DFT results

compound	space group	system	theory	mean atomic volume [Å³ per atom]	experimental value
CaNiSi2	P63/mmc	[0001] axis strained uniaxially by +2%	HSE06	17.6	-
AlMo	C2/m	-	PET-OMat-S (machine-learned potential)	15.5	-
ordered Cd0.4Zn0.6Se	I-4m2	-	r2SCAN+D3(BJ)	24.6	-
HgO	P3221	-	LDA	14.3	HgO (Imm2): volume = 16.13 Å³/atom (diffraction)
Ti2Ru8Zn3InGa2	I4/mmm	-	r²SCAN	14.1	-
Cd3Bi2S2Cl8	C2/m	-	r2SCAN+D3(BJ)	26.0	-
WGa12	Im-3	-	GGA-PBEsol	16.7	-
Ca5Mg4Al	P4/mmm	-	r²SCAN	30.1	-
AgCu7	P2/m	-	PET-OMat-S (machine-learned potential)	12.6	-
MoRh4Cu	I422	-	GGA-PBEsol	14.1	-
Zr2MoGe2	P4/mbm	biaxially strained by +1% in the (100) plane	r²SCAN	18.0	-
Ga2Al4P3Sb3	Pmm2	-	AM05	24.8	-